Task: estimate the WC result for the (110) surface of TaCoCuAl (space group F-43m) (6.3 Å film).
Answer: electron work function 4.45 eV

Task: estimate the r2SCAN+rVV10 result for an In-on-Ir substitution in tetragonal intermetallic IrCo5Ni (space group I4mm, tetragonal) (1 out of 5) (remark: doubtful: it includes the strain energy of another functional's geometry).
Answer: substitution energy E_sub -0.01 eV

Q: What does PET-OMat-S (machine-learned potential) give for tetragonal titanium nickel germanide TiNiGe2 (space group P4/nmm, tetragonal)?
A: The ΔE_f is -0.46 eV atom⁻¹.

Task: estimate the BLYP result for the (110) facet of cubic intermetallic TaRuCoZn (space group F-43m, cubic) (film thickness 12.7 Å).
Answer: near-Fermi-level density of states (DOS, window half-width ≈ 0.2 eV) 0.542 states/eV per atom

Task: estimate the DFT (r2SCAN) result for the (110) facet of monoclinic intermetallic Sr4GaBi (space group C2/c, monoclinic) (film thickness 15.1 Å) (remark: doubtful: a label or description may not fit the structure that was computed).
Answer: γ_surf 0.41 J/m²

Q: What does DFT (r2SCAN) give for a neutral Ge vacancy (next to 2 Ta and 8 Ti) in Ti4TaGe3 (space group I4/mcm) (32-atom cell)?
A: The near-Fermi-level density of states (DOS, window half-width ≈ 0.4 eV) is 0.824 states/eV per atom.

Q: What does PET-OMat-S (machine-learned potential) give for tetragonal intermetallic Ti7NbMo2Ni2 (space group I4mm, tetragonal)?
A: The ΔE_f is -0.13 eV atom⁻¹.

Q: What does HSE06+D3 give for trigonal magnesium manganese oxide MgMn2O8 (space group P-3m1, trigonal) (remark: doubtful: it relaxed to a cell whose proportions differ from the given one's by over 8%)?
A: The atomic volume is 14.8 Å^3/atom.

Q: What does HISS give for Ca2Pt4CuSi3 (space group P-4m2)?
A: The near-Fermi-level density of states (DOS, window half-width ≈ 0.4 eV) is 0.410 states/eV per atom.

Q: What does hybrid DFT (HSE06) give for Pt substituting for Ta in Ta2O5 (space group Pmmn) (25% Pt) (remark: doubtful: a hybrid seldom loses a moment, so this one has probably kept a false state from its start)?
A: The calculated ε(lowest unoccupied) − ε(highest occupied) is 0.000 eV, the total magnetic moment per cell is 0.000 μB and the maximum spin magnetic moment on a single atom is 0.001 μB.

Q: What does optB88-vdW give for a neutral Pd vacancy defect in orthorhombic intermetallic La3Pd (space group Cmcm, orthorhombic) (Pd-rich limit, 24-atom supercell) (remark: doubtful: it includes the strain energy of another functional's geometry)?
A: The defect formation energy is 2.05 eV.

Task: estimate the hybrid DFT (HSE06) result for a neutral Ta interstitial in VTaCSi (space group P-3m1) (32-atom cell).
Answer: near-Fermi-level density of states (DOS, window half-width ≈ 0.4 eV) 0.342 states/eV per atom

Q: What does DFT-PBEsol give for the (110) facet of orthorhombic yttrium copper oxide Y2CuO4 (space group Cmce, orthorhombic) (film thickness 4.9 Å)?
A: The electron work function is 3.80 eV.

Task: estimate the DFT (r2SCAN) result for Ga substituting for Ta in L12 TaCo3 (space group Pm-3m) (1 in 8).
Answer: substitution energy E_sub 1.10 eV

Task: estimate the hybrid DFT (HSE06) result for the (11-20) surface of HfV3In2C2 (space group P3m1) (4.6 Å film) (remark: doubtful: it includes the strain energy of another functional's geometry).
Answer: γ_surf 1.97 J/m²

Q: What does HSEsol give for the (11-20) facet of trigonal intermetallic SrLaIr2Ga2 (space group P-3m1, trigonal) (film thickness 8.6 Å)?
A: The calculated E_gap is 0.00 eV.

Task: estimate the HSE06+D3(BJ) result for a sheet of AcFBrI (space group R3m) (3 layers).
Answer: electron effective mass m* 0.52 m0

Task: estimate the hybrid DFT (HSE06) result for the (100) surface of Nb8Ni (space group I4/mmm) (9.6 Å film).
Answer: calculated E_gap 0.00 eV

Q: What does DFT (r2SCAN) give for Pb2SO4F2 (space group C2/c)?
A: The atomic volume is 14.5 Å^3/atom.
Measurements on it find a volume of 14.53 Å³/atom (diffraction).

Task: estimate the PET-MAD-S 1.6 (machine-learned potential) result for orthorhombic Ti4Pt2SiGe3 (space group Amm2, orthorhombic).
Answer: G_VRH 70.21 GPa, Hill-averaged Young's modulus 180.9 GPa, highest Γ-point phonon frequency of the simulation cell 386.2 cm⁻¹, energy of mixing ΔE_mix (reference states: Ti2PtSi2 and Ti2PtGe2, both in space group P4/mbm) 0.024 meV per atom, ν (Hill average) 0.288 and longitudinal sound velocity v_l (polycrystalline) 5.175 km s⁻¹

Task: estimate the DFT-PBEsol result for Sn substituting for Nb (site 5 of 5) in TaNb5Co7 (space group R3m) (20% Sn).
Answer: near-Fermi-level density of states (DOS, window half-width ≈ 0.4 eV) 1.309 states/eV per atom, spin polarization near E_F -8.92 %, total magnetic moment per cell 1.398 μB and maximum spin magnetic moment on a single atom 0.450 μB

Task: estimate the hybrid DFT (HSE06) result for the (11-20) facet of rhombohedral rhodium nickel silicide RhNiSi4 (space group R-3m, rhombohedral) (film thickness 7.8 Å).
Answer: calculated E_gap 0.00 eV

Task: estimate the PET-OMAD-S (machine-learned potential) result for Ca2Zn3 (space group Immm).
Answer: atomic volume 21.7 Å^3/atom

Q: What does hybrid DFT (HSE06) give for orthorhombic CdZn3S3Te (space group Imm2, orthorhombic)?
A: The calculated E_gap is 1.38 eV.